Calculated properties

According to PET-OMat-S (machine-learned potential), tetragonal HfRuPdGa (I-4m2) has a V/N of 16 A^3/atom.
According to PET-OMAD-S (machine-learned potential), rhombohedral Ir3S8 (R-3) (remark: without LO-TO splitting) has a top zone-centre optical mode of 424 cm⁻¹.
According to PBEsol, cubic copper germanide (Cu3Ge) (Pm-3m) has a V/N of 12 A^3/atom.
According to PET-OMat-S (machine-learned potential), Sc3In3AlGaN8 (P2/m) has a S-wave velocity of the polycrystalline material of 3.914 km s⁻¹ and an elastic Debye temperature θD of 574.4 K.
At the PET-OMat-S (machine-learned potential) level, ScNiAl2 (Cmcm) shows an E_form of -0.6 eV atom⁻¹.
At the PBEsol level, cubic niobium-tin (Nb3Sn) (Pm-3n) (with the lattice vectors of Mo3Sn) (remark: doubtful) shows a total EPC strength λ of 2.018 and a 300 K electron mean free path of 0.834 nm. In experiments on unstrained Nb3Sn (A15, Pm-3n), the electron–phonon coupling constant is 1.8.
At the HSE06 level, Hf2ZrIr6Pt3 (C2/m) (-1.5% biaxial strain in the (001) plane) shows a V/N of 15 A^3/atom.
According to LDA, monoclinic Ca4TaNbAs6 (C2) has a theoretical energy gap of 0.0 eV.
According to rVV10+SOC, orthorhombic Ga3AlP2Sb2 (Cmm2) has an elastic Debye temperature θD of 311.4 K.
According to optB86b-vdW, L12 Mn3Ge (Pm-3m) has a near-Fermi-level density of states (DOS, window half-width ≈ 0.2 eV) of 1.175 states/eV per atom, a mean magnitude of the group velocity on the Fermi surface of 1.815 10⁵ m/s, a DOS spin polarization near EF of 58.66 % and a maximum atom-resolved spin moment of 1.681 μB. As measured, Mn3Ge (Pm-3m) has an ordered moment of 0.87 μB (powder, for Mn, saturation magnetisation per Mn).
At the HSEsol level, CrLi8 (I4/mmm) (on the lattice of CrAu8) shows a theoretical energy gap of 0.0 eV.
According to HSE06, BeZnTe2 (I-42d) has a V/N of 25 A^3/atom.
At the MACE-MPA-0 (machine-learned potential) level, orthorhombic Zr2SSeTe2 (Imm2) (remark: without LO-TO splitting) shows a top zone-centre optical mode of 240 cm⁻¹.
According to PBEsol+SOC, cubic NbCo4Ag (F-43m) has a net magnetic moment μ of 0.5 μB/atom.
At the PET-OMAD-S (machine-learned potential) level, antiperovskite La3InN (Pm-3m) shows a bulk modulus B of 66 GPa.
At the PBEsol level, orthorhombic CsKAuSb (Ama2) shows a V/N of 37 A^3/atom.
At the PBEsol level, ScRh2Ag (P4/mmm) shows a direction-averaged ρλ of 7.258 10⁻¹⁶ Ω m², a (ρλ)_ab of 6.441 10⁻¹⁶ Ω m², a ρλ along the c-axis of 9.727 10⁻¹⁶ Ω m², a ν_VRH of 0.323, a polycrystalline P-wave velocity of 5.232 km s⁻¹ and a S-wave velocity of the polycrystalline material of 2.675 km s⁻¹.
According to r2SCAN, Mg3BeO4 (P63mc) has a hole conductivity effective mass (directional harmonic mean) of 1.153 m_e, a Γ-point frequency of the computational cell's topmost phonon branch of 746.5 cm⁻¹ and a BeO–MgO mixing energy (P63mc endmembers as reference) of 60.66 meV/atom.
At the r2SCAN+D3(BJ) level, LiC2N3 (Cmcm) shows a lowest zone-center optical phonon frequency (negative if imaginary) of 43.50 cm⁻¹.
At the SCAN+rVV10 level, hexagonal Cs2Ag2SeTe (P-6m2) (remark: doubtful: the gap is so narrow that the bands may be inverted) shows an effective mass of electrons of 0.08 m_e.
According to PET-OMat-S (machine-learned potential), tetragonal Ti4TaCo3 (P4/mmm) has a lowest zone-center optical phonon frequency (negative if imaginary) of 66.25 cm⁻¹.
At the vdW-DF3-opt1 level, hexagonal LaAlSn (P-6m2) shows an E_form of -0.6 eV atom⁻¹.
At the rVV10 level, HfTiSe2Te2 (P3m1) (+2% biaxial strain in the (0001) plane) shows a V/N of 28 A^3/atom.
According to PBEsol, half-Heusler VCoSn (remark: doubtful) has an εs of 48.